Calculations on WNb2Al9 (Fmmm) with HSE06 yield an electronic density of states near the Fermi level (within about 0.4 eV) of 0.263 states/eV per atom.

With PBEsol, we obtain for ScNiF6 (R-3) (remark: doubtful) a frequency of the lowest Γ-point optical mode (negative values denote imaginary frequencies) of 65.56 cm^-1.

With rev-vdW-DF2, we obtain for SrSi2 (Pnma) (remark: doubtful: it includes the strain energy of another functional's geometry) an E_form of -0.31 eV atom⁻¹. When SrSi2 (I41/amd) is measured, the formation enthalpy is -120.9 kJ/mol (298 K, Knudsen effusion mass spectrometry and weight loss).

Calculations on AgAuCuSbSe4 (I-4) with vdW-DF2 yield an E_form of -0.03 eV atom⁻¹.

With LDA, we obtain for Pd2AgGa2 (P-3m1) an electronic density of states near the Fermi level (within about 0.2 eV) of 0.343 states/eV per atom.

With LDA, we obtain for ZrZnGa2 (P4/mmm) (under an applied pressure of 1.5 GPa) an electronic density of states near the Fermi level (within about 0.2 eV) of 0.223 states/eV per atom and a mean Fermi speed of 9.596 10⁵ m/s.

Calculations on ordered Sr1.5Ca0.5MgSe3 (C2) with PBEsol yield a theoretical band gap E_g of 2.16 eV.

With r2SCAN, we obtain for BaTaNbO6 (Cm) (remark: doubtful) a direction-averaged hole mass m_h (harmonic mean) of 1.372 mₑ.

Calculations on LaTiGaGe2 (I-4m2) with PBEsol (remark: doubtful) yield a phonon-limited in-plane resistivity ρ_ab at 300 K of 93.93 uOhm cm, a phonon contribution to the c-axis resistivity at 300 K of 118.2 uOhm cm, a λ_ep of 0.370 and a mean free path l_e of conduction electrons at 300 K of 3.600 nm.

With Stillinger-Weber (force field), we obtain for Hg3SSeTe (Cm) a V/N of 28.7 A^3/atom.

Calculations on ScTiZr6Cu4 (I4mm) (+2.4% (001) biaxial strain) with HSE06 yield a theoretical band gap E_g of 0.00 eV.

With LDA, we obtain for Ti3Mo2 (R-3m) an E_form of -0.13 eV atom⁻¹.